Computed values

formula & symmetry & system & theory & remark & top optical phonon [cm⁻¹] & measured \\
\hline
Rb2N2F & C2/m & - & PET-MAD-S 1.6 (machine-learned potential) & without LO-TO splitting & 1944 & - \\
Ba2TlSbO6 & R-3 & - & AM05 & without LO-TO splitting & 673 & - \\
CdSn4Se5 & I4/m & - & r2SCAN & without LO-TO splitting & 139 & - \\
AgCuZn4 & C2/m & - & PBEsol & without LO-TO splitting & 204 & - \\
NbTiSe4 & Cmmm & - & GFN1-xTB (tight binding) & without LO-TO splitting & 273 & - \\
Cd2ZnS2Se & P3m1 & pressure: 6 GPa & Stillinger-Weber (force field) & without LO-TO splitting & 456 & - \\
HfCo5 & Cmmm & - & PET-OMat-S (machine-learned potential) & without LO-TO splitting & 258 & - \\
ordered Na2CuI2.5Cl0.5 & C2/m & - & SevenNet-l3i5 (machine-learned potential) & without LO-TO splitting & 179 & - \\
zinc blende Si0.5Sn0.5 & - & biaxially strained by +0.75% in the (111) plane & r2SCAN & without LO-TO splitting & 347 & - \\
A15 V3Sn & Pm-3n & - & PET-OMat-S (machine-learned potential) & without LO-TO splitting & 247 & - \\
MnIr2Al4 & R-3m & - & HSE06 & without LO-TO splitting & 378 & - \\
C6H14O5 & C2 & - & r2SCAN+D3(BJ) & without LO-TO splitting & 3407 & - \\
Ti4GaC2S & P-6m2 & - & MACE-MPA-0 (machine-learned potential) & without LO-TO splitting & 514 & - \\
AlB4Sb3As2 & R3m & - & PET-MAD-S 1.6 (machine-learned potential) & without LO-TO splitting & 657 & - \\
TaNiGa & Cmcm & - & SevenNet-l3i5 (machine-learned potential) & without LO-TO splitting & 207 & - \\
Ba2TaSnO6 & P4/mmm & - & SevenNet-l3i5 (machine-learned potential) & without LO-TO splitting & 520 & - \\
NbMoW2Ru4Co8 & I4mm & - & SevenNet-l3i5 (machine-learned potential) & without LO-TO splitting & 269 & - \\
CaLaSe2 & P4/mmm & - & PBEsol & without LO-TO splitting & 195 & - \\
DyCsSe2 & R-3m & - & MACE-MPA-0 (machine-learned potential) & without LO-TO splitting & 174 & - \\
Cr6AlSi & P4/mmm & - & PBEsol & doubtful; without LO-TO splitting & 423 & - \\
C30H10F6N2O4S2 & P21/c & pressure: 4 GPa & HSE06+D3(BJ) & doubtful: the cell isn't fully relaxed; without LO-TO splitting & 3316 & - \\
Ti2MoPd & P4/mmm & - & HSE06 & without LO-TO splitting & 306 & - \\
TaVSi & P4/nmm & - & LDA & without LO-TO splitting & 438 & - \\
CuInSn & R-3m & - & PET-OMat-S (machine-learned potential) & without LO-TO splitting & 143 & - \\
Hf6CO2 & P-31m & - & HSE06 & without LO-TO splitting & 597 & - \\
NiMn2TiO6 & R3 & - & r2SCAN & without LO-TO splitting & 659 & - \\
TaW7 & Cmmm & - & PBEsol & without LO-TO splitting & 223 & - \\
wurtzite indium monoarsenide & - & - & WC & without LO-TO splitting & 211 & InAs (P63mc): highest zone-centre phonon 217.2 cm⁻¹ (nanostructure, 78 K, Raman scattering) \\
PtCu15 & P-6m2 & - & PBEsol & without LO-TO splitting & 272 & - \\
SrPb2Hf3O9 & Cmmm & - & MACE-MPA-0 (machine-learned potential) & without LO-TO splitting & 776 & - \\
Ta6WPd & I4/mmm & - & SevenNet-0 (machine-learned potential) & without LO-TO splitting & 139 & - \\
ordered AlGeTe0.75S0.25 & Pm & - & PET-OMat-S+D3(BJ) (machine-learned potential) & without LO-TO splitting & 402 & - \\